Calculated properties

## PtCoO2 [R-3m], at 1.5 GPa
GGA-PBEsol results
V/N: 10.0 Å^3/atom

## VSn3S8, atomically thin sheet, +0.75% equibiaxial in-plane strain
GGA-PBE results
remark: doubtful: the cells may be in different spin or electronic states, so their differences needn't come from the stated change
net magnetic moment μ: 0.08 μB/atom

## WMo3SSe7, sheet, -1% biaxial strain in its plane
GGA-PBE results
hole effective mass mh* harmonically averaged over directions: 0.605 m₀
strain-induced change in total energy: 2.968 meV atom⁻¹
average in-plane stress (tensile positive): -1.446 N/m

## LiZr2NiIn [Cmmm]
PET-OMat-S (machine-learned potential) results
heat of formation: -0.21 eV per atom

## PtNi2Al3 [Fmm2], +1.2% uniaxial strain along [100]
EAM (force field) results
V/N: 14.5 Å^3/atom

## Au2Pd2SnSb [Pmm2, No. 25]
r²SCAN results
V/N: 21.5 Å^3/atom

## Ba2ZrTiO6 [Pmm2, No. 25]
HSE results
computed energy band gap: 3.88 eV
expt.: Ba2ZrTiO6 (alloy, Pm-3m): band gap 3.3 eV (diffuse reflectance)

## GaTe [P63mc]
MACE-MPA-0+D3(BJ) (machine-learned potential) results
V/N: 29.1 Å^3/atom
expt.: GaTe (C2/m): volume 29.94 Å³/atom (diffraction)

## Mn3Co3Sn2 [P4mm, No. 99], under uniaxial strain of +0.75% in the [100] direction
GGA-PBEsol results
remark: not the ground state
average DOS within approximately ±0.2 eV of the Fermi level: 1.141 states/eV per atom
spin polarization around the Fermi energy: -29.06 %
maximum local spin moment: 2.650 μB
strain-induced change in total energy: 0.287 meV atom⁻¹
uniaxial tensile stress (negative in compression): 0.872 GPa

## elemental tin [Imma, No. 74]
GGA-PBE results
V/N: 28.4 Å^3/atom
expt.: Sn (I41/amd): volume 27.06 Å³/atom (298 K, diffraction)

## NbWReS6, atomically thin sheet, +1.2% equibiaxial in-plane strain
PET-OMAD-S+D3(BJ) (machine-learned potential) results
strain-induced change in total energy: 3.974 meV atom⁻¹
average in-plane stress (tensile positive): 1.815 N/m

## BaHgPbSe3 [P-6], at 8 GPa
GGA-PBE results
V/N: 28.6 Å^3/atom

## marcasite-type iron diselenide [Pnnm, No. 58]
GGA-PBEsol results
computed energy band gap: 0.35 eV
expt.: band gap 0.9 eV

## Y2NP [R-3m, No. 166], under uniaxial strain of -1.6% in the [1-100] direction
PET-OMAD-S (machine-learned potential) results
V/N: 17.7 Å^3/atom

## red copper oxide [Pn-3m, No. 224], under uniaxial strain of -1.5% in the [001] direction
GGA-PBE results
computed minimum direct energy gap: 0.420 eV
expt.: unstrained Cu2O (cubic, Pn-3m): band gap 2.17 eV (298 K)

## ZrTaSiN [R3m, No. 160]
GGA-PBE results
V/N: 14.8 Å^3/atom